When double perovskite MgLa₂TiO₆ (at 9 GPa) is calculated with CHGNet 0.3.0 (machine-learned potential), the volume per atom is 11.8 Å^3/atom. Experiment gives MgLa2TiO6 (P21/c) at ambient pressure a volume of 12.10 Å³/atom (diffraction).

We ran r2SCAN meta-GGA on Hf4WSi5 (space group R-3m) (at 6 GPa) and found that its volume per atom is 17.6 Å^3/atom.

When Li₂F (space group P3̄m1) (-0.8% uniaxial strain along [11-20]) is calculated with PET-OMAD-S (machine-learned potential), the volume per atom is 11.5 Å^3/atom.

We ran DFT (PBE) on β-GaAlO3 (space group C2/m) (+1.2% biaxial strain in the (010) plane) and found that its volume per atom is 10.4 Å^3/atom.

When In₃NAs₂ (space group Imm2) (+1% biaxial strain in the (001) plane) is calculated with DFT (PBEsol), the volume per atom is 23.3 Å^3/atom.

When Mg₂Fe₉ZnO₁₆ (space group C222) is calculated with PBE+U, the volume per atom is 11.2 Å^3/atom.

When NbAl (space group Cmme) is calculated with optB86b-vdW (remark: doubtful: it relaxed to a cell whose proportions differ from the given one's by over 8%), the volume per atom is 17.1 Å^3/atom.

We ran SevenNet-l3i5 (machine-learned potential) on ThAu (space group Cmcm) (-1.5% biaxial strain in the (001) plane) and found that its volume per atom is 26.2 Å^3/atom.

We ran PBE+U on LiCrF₄ (space group I4₁/amd) and found that its volume per atom is 11.5 Å^3/atom.

When MgZnSe₂ (space group Cm) (-1.6% biaxial strain in the (100) plane) is calculated with DFT (PBEsol), the volume per atom is 23.9 Å^3/atom.

We ran DFT (PBEsol) on Zr₂MoRu₃Si₃ (space group Amm2) and found that its volume per atom is 15.0 Å^3/atom.

When Nb2AsP (space group Cc) (+1.6% biaxial strain in the (001) plane) is calculated with MACE-MPA-0 (machine-learned potential), the volume per atom is 16.7 Å^3/atom.

When tetragonal zirconia is calculated with SevenNet-l3i5 (machine-learned potential), the volume per atom is 11.7 Å^3/atom. When it is measured, the volume is 11.16 Å³/atom (diffraction).

We ran DFT-LDA on InGa₂N₃ (space group P3m1) and found that its volume per atom is 12.3 Å^3/atom.

When hafnium titanate (space group P4̄m2) is calculated with PBEsol+U, the volume per atom is 10.3 Å^3/atom.

We ran rev-vdW-DF2 on Mo₂STe₃ (space group Imm2) and found that its volume per atom is 23.7 Å^3/atom.

When In3AlP2Sb2 (space group R3m) (-1% uniaxial strain along [11-20]) is calculated with SevenNet-l3i5+D3(BJ) (machine-learned potential), the volume per atom is 28.3 Å^3/atom.

When Hf₄Al₂CN (space group P3̄m1) is calculated with WC, the volume per atom is 15.9 Å^3/atom.

When TiTaO₄ (space group Cmmm) is calculated with WC, the volume per atom is 11.1 Å^3/atom.

We ran PET-OMAD-S (machine-learned potential) on TaNb₂CN₂ (space group P6̄m2) and found that its volume per atom is 10.9 Å^3/atom.

When PbGe₉ (space group Imm2) is calculated with SCAN, the volume per atom is 24.5 Å^3/atom.

When ZrSiC₂ (space group P6₃mc) is calculated with PET-OMat-S+D3(BJ) (machine-learned potential), the volume per atom is 13.2 Å^3/atom.

We ran GFN1-xTB (tight binding) on W₃MoSe₈ (space group P6̄m2) (remark: doubtful: it relaxed to a cell whose proportions differ from the given one's by over 8%) and found that its volume per atom is 19.0 Å^3/atom.

When MoCrC₂ (space group P6₃/mmc) (-3% biaxial strain in the (0001) plane) is calculated with DFT (PBEsol), the volume per atom is 8.8 Å^3/atom.

We ran PET-OMAD-S (machine-learned potential) on TaVP₂ (space group C2) (+0.5% biaxial strain in the (001) plane) and found that its volume per atom is 14.4 Å^3/atom.

We ran DFT (PBEsol) on Hf₃NiSi₄ (space group Pm) and found that its volume per atom is 15.8 Å^3/atom.

When K5NaSe3 (space group P-62m) is calculated with revPBE+D3(BJ), the volume per atom is 34.5 Å^3/atom.

When CuSnO₂ (space group P4mm) is calculated with rev-vdW-DF2, the volume per atom is 16.1 Å^3/atom.

We ran GFN1-xTB (tight binding) on In₆N₅P (space group Cm) and found that its volume per atom is 18.9 Å^3/atom.

We ran DFT (PBE) on YInGa₂O₆ (space group Cm) (-1.2% uniaxial strain along [100]) and found that its volume per atom is 12.7 Å^3/atom.

When MgAlSi (space group P4/nmm) is calculated with SevenNet-l3i5 (machine-learned potential), the volume per atom is 18.2 Å^3/atom.

When Ga4AsN3 (space group P-43m) is calculated with GFN1-xTB (tight binding), the volume per atom is 15.2 Å^3/atom.